Simulation summary

Al3Ga3NP5 [Cm], +3% uniaxial strain along [010] by GFN1-xTB (tight binding) => volume 21 Å³/atom
PbCu2GeS4 [I-4], -1.2% biaxial strain in the (001) plane by r²SCAN => lowest optical phonon at the zone centre (negative if imaginary) 37.68 cm⁻¹
Ni2FeMn [Pmmm], -3.6% uniaxial strain along [001] by GGA-PBE => volume 12 Å³/atom
Zn3P2 [Ia-3], +2% biaxial strain in the (001) plane by GGA-PBE => volume 19 Å³/atom; vs lab value: unstrained Zn3P2 (P42/nmc): volume 18.59 Å³/atom (diffraction)
Al3B5P8 [Pm] by PBE+D3(BJ) => volume 15 Å³/atom
GeWO5 [I4mm], at 6 GPa by GGA-PBE => volume 16 Å³/atom
Hg2SSe [Cm], +2.4% biaxial strain in the (001) plane by PET-OMAD-S (machine-learned potential) => volume 27 Å³/atom
Cs3ZnCl5 [I4/mcm] by SevenNet-l3i5+D3(BJ) (machine-learned potential) => volume 34 Å³/atom; vs lab value: volume 34.39 Å³/atom (292 K, diffraction)